| compound | space group | system | theory | remark | result | lab value |
|---|---|---|---|---|---|---|
| (001)-oriented rutile-type zirconium oxide surface | - | 6.5 Å film | PBE | doubtful: it includes the strain energy of another functional's geometry | E_surf 1.39 J/m2 | ZrO2 (amorphous): mean surface energy 0.5 J/m² (surface in air, drop solution calorimetry) |
| ZrSSe | P3m1 | neutral S-on-Se antisite (site 2 of 3), 36-atom cell | r²SCAN+D3(BJ) | - | theoretical largest eigenvalue gap in the neighborhood of the Fermi level 0.562 eV; theoretical energy gap between occupied and unoccupied states 0.562 eV | undoped ZrSSe (alloy, P-3m1): band gap 1.32 eV (optical absorption) |
| EuZn2PAs | P3m1 | - | SevenNet-l3i5 (machine-learned potential) | - | ΔHf -0.72 eV atom⁻¹ | - |
| α-V2O5 | Pmmn | sheet, 1 layer | r²SCAN+rVV10 | - | conduction-band effective mass 2.53 m₀ | - |
| Si5C3 | Pm | Bi substituting for Si (site 4 of 5), 1 in 20 | WC | doubtful: it includes the strain energy of another functional's geometry | ΔE_sub 3.64 eV | - |
| cadmium hafnium chloride (CdHfCl6) | R3 | two-dimensional crystal, 2 layers | PBE+D3(BJ) | - | cleaving energy 0.18 J/m2 | - |
| aluminum arsenide | - | film, in (110) orientation,, about 12 Å thick, with N for the outermost As | r²SCAN | - | conduction band minimum below the vacuum level 4.47 eV | - |
| Ca3SiO | Imma | - | PBEsol | - | ΔHf -1.55 eV atom⁻¹ | - |
| copper tungsten sulfide | - | arsenic at the sulfur position in a sheet, 25% As | r²SCAN | doubtful | electron work function 5.74 eV | - |
| (11-20)-oriented ordered In0.5Ga0.5Sb surface | P3m1 | 4.5 Å film | PBE | doubtful: it includes the strain energy of another functional's geometry | E_surf 0.31 J/m2 | - |
| Ru2Ir | Immm | (100) surface, 8.1 Å film | PBE | - | E_surf 2.96 J/m2 | - |
| (11-20)-oriented Ga2AlAs2Sb surface | P3m1 | 8.3 Å film | HSE06+D3(BJ) | - | theoretical band-gap energy 1.54 eV | - |